PET-MAD-S 1.6 (machine-learned potential) predicts that a sheet of TiS2 (on the lattice of SnS2) has a lowest optical phonon at the zone centre (negative if imaginary) of -66.70 cm⁻¹. PBE predicts that intermetallic LuLa6Ni3 (space group P63mc, #186) has a lattice constant a of 10.03 Å and a lattice constant c of 6.357 Å. PBEsol gives GaAl3N4 (space group Cm) (-1.5% biaxial strain in the (001) plane) a mean electron effective mass of 0.28 electron masses. PBEsol predicts that intermetallic AgIn (space group Pm-3m, #221) has a volume of 20 Å³ per atom. LDA predicts that a 2D sheet of zirconium sulfide (ZrS2) has a calculated smallest direct gap of 1.563 eV. PBE gives a sheet of VPt2Se6 a formation energy of -0.4 eV per atom. PBEsol predicts that cesium copper oxide (CsCuO) (space group I4/mmm, #139) has a volume of 23 Å³ per atom. In experiments on CsCuO (Ama2), the volume is 25.60 Å³/atom (diffraction). MS2 predicts that lead tin titanium oxide (Pb2SnTiO6) (space group P4/mmm, #123) (remark: doubtful: it includes the strain energy of another functional's geometry) has a formation energy of -2.0 eV per atom.